Simulation summary

GGA-PBEsol run on CuCo2O3 (P3m1), at 16 GPa (remark: doubtful) finished: magnetization M = 0.9 μ_B/atom
GGA-PBE run on SnSiC2 (No. 186), uniaxial strain ∥ [0001]: -1.5%, transverse dimensions constant finished: static relative permittivity = 12
PET-MAD-S 1.6 (machine-learned potential) run on In (I4/mmm) finished: cell volume per atom = 26 A^3/atom; vs experimental value: volume 26.02 Å³/atom (diffraction)
WC run on Ni2PdSn (No. 216) (remark: without LO-TO splitting) finished: highest phonon wavenumber at q = 0 (without LO–TO splitting) = 219 cm⁻¹
PBE0 run on GeTiO4 (P312), on the lattice of GeSiO4 finished: calculated Eg (direct) = 6.880 eV
PET-OMAD-S (machine-learned potential) run on NbMoSe2S2 (No. 187) (remark: doubtful: it includes the strain energy of another functional's geometry) finished: formation energy per atom = -0.9 eV atom⁻¹
GGA-PBE run on monoclinic HfO2 (P21/c), -2% biaxial strain in the (001) plane finished: cell parameter a = 5.038 Å, lattice constant b = 5.086 Å, unit cell dimension c = 5.416 Å, density = 10.20 g/cm³, average nearest-neighbor distance = 2.051 Å, shortest Hf–neighbor distance in the first coordination shell = 2.014 Å; vs experimental value: HfO2 (P21/c): a = 5.117, b = 5.175, c = 5.291 Å (on the paper's own axes); unstrained HfO2 (monoclinic, P21/c): density 10.05 g/cm³
PBE+D3(BJ) run on B4N3P (No. 25) (remark: without LO-TO splitting) finished: highest phonon wavenumber at q = 0 (without LO–TO splitting) = 1531 cm⁻¹
RPBE run on Cd6HgTe7 (No. 160), uniaxial strain ∥ [0001]: +3%, transverse dimensions constant finished: calculated VBM–CBM gap = 0.2 eV
GGA-PBE run on A-La2O3, (0001) biaxial strain, ε = +1% finished: cell parameter a = 3.977 Å, unit cell dimension c = 6.108 Å, density = 6.466 g/cm³, average nearest-neighbor distance = 2.458 Å, shortest La–neighbor distance in the first coordination shell = 2.386 Å, maximum first-shell La–neighbour separation r_max = 2.748 Å; vs experimental value: unstrained La2O3 (P-3m1): density 6.51 g/cm³ (theoretical full density); unstrained La2O3 (hexagonal, P-3m1): a = 3.937, c = 6.13 Å
PBE+D4 run on In4P2AsSb (P-4m2) finished: C44 = 33.63 GPa, Poisson's ratio νH in the Hill approximation = 0.302, HV (empirical estimate) = 3.785 GPa, polycrystalline longitudinal elastic wave velocity vl = 4.133 km/s, polycrystalline shear wave velocity = 2.200 km/s, Debye temperature from elastic constants = 238.8 K
DFT-LDA run on Sc3InAlN5 (R3m), +3.6% biaxial strain in the (0001) plane, other dimensions held finished: strain-induced change in total energy = 44.89 meV per atom, mean biaxial stress (tension positive) = 17.68 GPa
PET-OMAD-S (machine-learned potential) run on Y2Sc3N5 (No. 12) finished: bulk modulus K = 177 GPa
GGA-PBE run on Pb2SnTiO6 (P4mm) finished: directionally averaged hole effective mass (harmonic mean) = 0.644 m_0
HSE run on Hf2ZrTiS8 (P2/m) finished: calculated Eg (direct) = 1.283 eV
GGA-PBE run on FeRh4Ge3 (Pbam) finished: maximum local spin moment = 2.450 μ_B